According to DFT-LDA, Zn2PF in P-6m2 has a mean atomic volume of 16 A^3/atom.

According to CHGNet 0.3.0 (machine-learned potential), Nb3ZrCN3 in Pm (-1.2% biaxial strain in the (001) plane) has a mean atomic volume of 11 A^3/atom.

According to PET-OMAD-S (machine-learned potential), Ge4S2SeTe in Pmmm has a mean atomic volume of 21 A^3/atom.

At the GGA-PBEsol level, θ-tantalum nitride in P-6m2 shows a mean atomic volume of 11 A^3/atom. Experimentally, TaN (P-6m2) has a volume of 10.78 Å³/atom (diffraction).